Computed values

PBE gives the strontium hafnium manganese oxide Sr₂HfMnO₆ (space group P4/mmm) (remark: not the ground state) a largest atomic spin magnetic moment of 2.373 μ_B.
r2SCAN gives the cobalt zinc oxide Co₂ZnO₃ (space group C2/m) (spins ferromagnetic) a largest atomic spin magnetic moment of 2.610 μ_B.
rSCAN predicts that the calcium manganese arsenide CaMn₂As₂ (space group P3̄m1) (-2% biaxial strain in the (0001) plane) has a largest atomic spin magnetic moment of 3.965 μ_B.
PBE predicts that BiFeO₂S (space group P4mm) (+4.5% uniaxial strain along [110], other dimensions held) has a largest atomic spin magnetic moment of 3.458 μ_B, a strain energy per atom of 18.65 meV/atom and a uniaxial normal stress (compression negative) of 7.657 GPa.
vdW-DF gives the manganese selenide MnSe (space group R3̄m) (+2% biaxial strain in the (0001) plane) a largest atomic spin magnetic moment of 4.383 μ_B.
r2SCAN gives K₂Mn₂Sb₂O₇ (space group P3̄m1) a largest atomic spin magnetic moment of 3.750 μ_B.
r2SCAN predicts that FeSO₄ (space group Cmcm) (on the lattice of FeSeO4) has a largest atomic spin magnetic moment of 3.346 μ_B. When unstrained FeSO4 (orthorhombic, Cmcm) is measured, the ordered moment is 4.1 μB (for Fe, 4.2 K).
PBEsol+U predicts that the manganese oxide MnO₂ (space group P4₂nm) has a largest atomic spin magnetic moment of 2.982 μ_B. Experiment gives MnO2 (P42/mnm) an ordered moment of 2.34 μB (for Mn).